Calculated properties

crystal; space group; system; theory; remark; result; experiment
LaYNb2O8; I-4; -; RPBE; doubtful: it includes the strain energy of another functional's geometry; formation energy -3.0 eV/atom; -
Ru₂TaTi; P4/mmm; -; PBE; -; "density of states within about 0.2 eV of the Fermi energy 0.773 states/eV per atom; average electron speed at the Fermi level 3.170 10⁵ m/s"; -
Ga6PN5; P31m; -; PBEsol; -; computed band gap 1.3 eV; -
wolframite-type TaScO₄; -; -; PBE; -; computed band gap 4.2 eV; -
La2ScAlN4; R3m; -; PBEsol; -; "theoretical density 6.164 g cm⁻³; mean nearest-neighbour (NN) spacing 2.339 Å; lattice parameter along the a axis 3.374 Å; unit-cell parameter c 33.27 Å; mean La-site bond distance (CN = 6) 2.527 Å"; -
Si2GeO6; C2; +0.8% biaxial strain in the (001) plane; r2SCAN; -; volume 13 Å³/atom; -
Sn₂Cs₂Br₃I₃; Cmmm; -; PBEsol; doubtful: the gap is so narrow that the bands may be crossed or inverted; computed band gap 0.1 eV; Sn2Cs2Br3I3 (alloy, Pm-3m): band gap = 1.56 eV (diffuse reflectance)
argutite (GeO₂); -; +3% biaxial strain in (001), no Poisson relaxation; GW (G0W0 from PBE); -; computed minimum direct band gap 2.389 eV; unstrained GeO2 (rutile, P42/mnm): band gap = 4.68 eV (10 K, optical absorption)
SiGe; R3m; -3% biaxial strain in (112̄0), no Poisson relaxation; PBEsol; -; "E_strained − E_unstrained 26.43 meV/atom; half-trace of the in-plane stress tensor (compression negative) -6.884 GPa"; -
CuZnSi; P6̄2m; -; PBEsol; doubtful: it includes the strain energy of another functional's geometry; formation energy 0.1 eV/atom; -
PbSi₄Ge₅; Cm; -; PBEsol; doubtful; density of states within about 0.2 eV of the Fermi energy 0.069 states/eV per atom; -
HfTi₃CP₃; R3m; -; PET-MAD-S 1.6 (machine-learned potential); -; formation energy -1.1 eV/atom; -
SiO₂; Fd3̄m; uniaxial strain ∥ [001]: +3.6%; PBEsol; -; volume 17 Å³/atom; unstrained SiO2 (Fd-3m): volume = 15.04 Å³/atom (diffraction)
Cd4SeTe3; Pm; -; PBEsol; -; volume 33 Å³/atom; -
Fe₃Cr₅Sm₄; P6₃/mmc; -; PBE; -; formation energy 0.3 eV/atom; -
NbTaTi₂Si₂Ge₂; Pmm2; +2% biaxial strain in (010), no Poisson relaxation; PET-OMAD-S (machine-learned potential); -; "E_strained − E_unstrained 14.64 meV/atom; half-trace of the in-plane stress tensor (compression negative) 7.227 GPa"; -
GeSiC; Imm2; -; PBEsol; -; density of states within about 0.2 eV of the Fermi energy 0.107 states/eV per atom; -
Li₂GeO₃; Cmc2₁; (010) plane strained biaxially by -0.5%; r2SCAN; without LO-TO splitting; highest Γ-point phonon frequency 813 cm-1; -
PtNi₃Si₄; Pm; uniaxial strain ∥ [001]: +1.2%; r2SCAN; -; "lattice parameter along the a axis 5.224 Å; unit-cell parameter b 3.390 Å; unit-cell parameter c 5.774 Å; theoretical density 7.852 g cm⁻³; mean nearest-neighbour (NN) spacing 2.304 Å; shortest bond length from Si to its first coordination sphere 2.241 Å"; -
Sn₃Ag₁₁NiSb; Pm; -; r2SCAN; -; density of states within about 0.4 eV of the Fermi energy 0.294 states/eV per atom; -
In₂PSb; P4̄m2; -; LDA; -; bulk modulus B 56 GPa; -
Cr3O2Se; P-6m2; at 5 GPa; PBEsol; doubtful; volume 13 Å³/atom; -
YLaO₃; P3m1; -; PBEsol; -; "lattice parameter along the a axis 3.779 Å; unit-cell parameter c 5.912 Å; theoretical density 6.263 g cm⁻³; mean nearest-neighbour (NN) spacing 2.308 Å; shortest bond length from Y to its first coordination sphere 2.204 Å; maximum distance from Y to its first-shell neighbors 2.227 Å"; -
FeCuBr₄; Cmmm; -; PBEsol; -; formation energy -0.5 eV/atom; -